Computed values

Formula	Symmetry	System	Theory	Remark	Result	lab value
orthorhombic CuGeO3	Pmma	-	r2SCAN meta-GGA	not the ground state	largest atomic spin magnetic moment 0.713 μB	-
LiCa2AgBr6	R3	+4.5% uniaxial strain along [1-100], other dimensions held	HSE06 hybrid DFT	-	calculated direct band gap 4.484 eV; E_strain 6.251 meV/atom; stress along the uniaxial loading direction (positive for tension) 1.431 GPa	-
CoB	Pnma	-1.6% biaxial strain in the (001) plane	HISS	-	volume per atom 7 A^3/atom	unstrained CoB (Pnma): volume = 7.86 Å³/atom (diffraction)
SnNbSeTe₃	P3m1	-	HSE06 hybrid DFT	doubtful: it includes the strain energy of another functional's geometry	ΔHf -0.3 eV atom⁻¹	-
Al₂BaC₂	P3̄m1	-	r2SCAN meta-GGA	-	volume per atom 15 A^3/atom	-
Mg2La3Sn	Cmmm	-	PET-OMat-S (machine-learned potential)	-	frequency of the lowest Γ-point optical mode (negative values denote imaginary frequencies) 33.26 cm⁻¹	-
Na3VH6	R-3	-	HSE06 hybrid DFT	doubtful: the run may have ended in a false, metastable or unconverged electronic or spin state	ΔHf -0.2 eV atom⁻¹	-
CdZn3TeSSe2	Amm2	-	Stillinger-Weber (force field)	-	frequency of the lowest Γ-point optical mode (negative values denote imaginary frequencies) 71.86 cm⁻¹	-
CuPt₂Y	P4/mmm	-	HSE06 hybrid DFT	-	volume per atom 17 A^3/atom	-
PtRuZrSc	F4̄3m	(001) biaxial strain, ε = +1%	HSE06 hybrid DFT	doubtful	E_strain -2.736 meV/atom	-
Sn₆AuNi₅	R3̄	(0001) biaxial strain, ε = -0.75%	r2SCAN meta-GGA	-	volume per atom 18 A^3/atom	-
Sc₄YLa₃S₁₂	Pm	-	DFT (PBEsol)	-	ΔHf -2.1 eV atom⁻¹	-
Sc3GaN4	Pmmm	+0.8% biaxial strain in the (010) plane	r2SCAN meta-GGA	-	a 3.170 angstrom; lattice parameter b 4.461 angstrom; unit-cell edge length c 6.295 angstrom; crystal density 4.861 g/cm3; average nearest-neighbour interatomic distance 2.212 angstrom; minimum first-shell coordination distance d_min of Sc 2.211 angstrom	-
PdRuYSi₂	I4̄m2	-	PET-OMat-S (machine-learned potential)	-	polycrystalline shear modulus in the Voigt-Reuss-Hill approximation 79.10 GPa; modulus of elasticity (Hill average) 200.4 GPa; elastic constant C11 236.3 GPa; elastic constant C12 110.8 GPa; elastic constant C13 89.84 GPa; elastic constant C33 236.1 GPa	-
Al₆Ga₂Ni	P6̄2m	-	r2SCAN+rVV10	-	N(E) within ~0.2 eV of EF 0.203 states/eV per atom	-
antiperovskite Mg₃NAs	-	-	DFT (PBEsol)	without LO-TO splitting	maximum zone-center phonon frequency (no LO-TO splitting) 550 cm⁻¹	-